First-principles data

Q: What does r2SCAN give for GdTiMoN4 in C2/m, no. 12?
A: The formation energy per atom is -1.3 eV atom⁻¹.

Task: estimate the r2SCAN+rVV10 result for Rb2SrMgBi2 in Pmc21.
Answer: theoretical density 5.26 g/cm^3, decomposition energy ΔE_d (compound minus competing phases) 18 meV/atom and atomization energy per atom 2.48 eV atom⁻¹

Q: What does r2SCAN+rVV10 give for CsNb6I11 in P6_322, no. 182?
A: The average volume per atom is 35 Å³/atom.
When it is measured, the volume is 34.67 Å³/atom (diffraction).

Q: What does r2SCAN give for Li5Ta3S10 in Cm, no. 8 (spin-paired calculation)?
A: The theoretical density is 4.44 g/cm^3, the atomization energy per atom is 4.65 eV atom⁻¹ and the total DOS at the Fermi energy is 0.04 per eV per atom.

Q: What does r2SCAN give for TmCoAl in Cmcm, no. 63 (remark: 4f levels left out)?
A: The calculated band gap E_g is 0.0 eV.

Q: What does DD-RSH-CAM with spin-orbit coupling give for barium amide in C2/m, no. 12?
A: The calculated DD-RSH-CAM minimum direct gap minus fundamental gap is 0.03 eV.

Q: What does r2SCAN give for LiMgOs2O8 in Cmmm?
A: The net magnetic moment μ is 0.0 Bohr magnetons per atom.

Task: estimate the r2SCAN result for stannite Cu2ZnSiTe4 in I-42m.
Answer: average volume per atom 27 Å³/atom